Calculated properties

Compound & Space group & System & Functional & Computed band gap [eV] & experiment \\
\hline
Ag4AsH & R-3m & on the lattice of Ag4AsF & LDA & 0.00 & - \\
ordered GaTe$_{0.5}$Se$_{0.5}$ & P3m1 & (0001)-plane biaxial strain: +1.6%, cell clamped out of plane & HSE06@PBE & 0.67 & GaTe0.5Se0.5 (alloy, monoclinic, C2/m): band gap = 1.8 eV (nanostructure, photoluminescence) \\